Simulation summary

crystal, symmetry, case, method, remark, result, experimental value
Ba3GaN3, P63/m, -, HSE06, -, calculated minimum direct band gap 1.303 eV, -
Hg2Al, "P2_1/m, #11", -, r2SCAN, doubtful: it relaxed to a cell whose proportions differ from the given one's by over 8%, ΔEf 0.12 eV atom⁻¹, -
CuHg2GaTeS3, "P1, #1", -, PBEsol, without LO-TO splitting, ω_max(Γ) 326 cm-1, -
ordered MoAs1.75P0.25, "P3m1, #156", -, LDA, doubtful: it includes the strain energy of another functional's geometry, ΔEf -0.24 eV atom⁻¹, -
MnZnGe, "I4/mmm, #139", -, AM05, -, density of states within about 0.4 eV of the Fermi energy 0.484 states/eV per atom; spin polarization around the Fermi energy -25.67 %; maximum site-projected spin moment 2.280 μ_B, -
CsScS2, "P6_3/mmc, #194", uniaxial [1-100] strain of -1.5%, r2SCAN, -, volume 25.7 Å³/atom, -
MgLaSn, "P4/nmm, #129", -, MACE-MPA-0 (machine-learned potential), -, Hill shear modulus 21.70 GPa; aggregate Young's modulus Y (VRH) 57.07 GPa; C11 85.87 GPa; C12 32.52 GPa; C13 38.67 GPa; C33 71.21 GPa, -
ordered Mg0.5Zn0.5O, "P4/nmm, #129", uniaxial [100] strain of +1.5%, revM11, -, calculated minimum direct band gap 10.70 eV, "Mg0.5Zn0.5O (alloy, P63mc): band gap 4.5 eV (film)"
CaZnGe, "P4/nmm, #129", -, TPSS, doubtful: it includes the strain energy of another functional's geometry, ΔEf -0.53 eV atom⁻¹, -
WRu3Al2, "P4/mmm, #123", under biaxial strain of +2% in the (100) plane, HISS, -, volume 13.9 Å³/atom, -
LaCN2I, "P2_1/m, #11", -, r2SCAN, -, volume 18.8 Å³/atom, -
In4HgSeTe2, "P2/m, #10", -, HSEsol, -, calculated bandgap 0.00 eV, -
CaBi2O4, "C2/m, #12", -, LAK, -, calculated bandgap 3.15 eV, -
ZrAu2, "I4/mmm, #139", using the NbAu2 cell parameters, PBEsol, -, density of states within about 0.2 eV of the Fermi energy 0.723 states/eV per atom; mean Fermi velocity ⟨vF⟩ 6.219 10⁵ m/s, -
CsKBiF6, "P3m1, #156", -, r2SCAN, -, volume 18.3 Å³/atom, -
TiMoSi4, "F222, #22", -, BEEF-vdW, -, volume 13.8 Å³/atom, -